Calculated properties

NbCu3 (space group Cmcm) by r2SCAN -> volume 13.1 Å³ per atom
titanite (calcium titanium silicate) (space group C2/c) by r²SCAN+rVV10 -> volume 11.4 Å³ per atom [experiment: volume = 11.43 Å³/atom (diffraction)]
YBiTeO6 (space group P2_12_12_1) by r2SCAN -> volume 14.2 Å³ per atom
CoNiBe2 (space group P4/mmm) by r2SCAN -> volume 8.5 Å³ per atom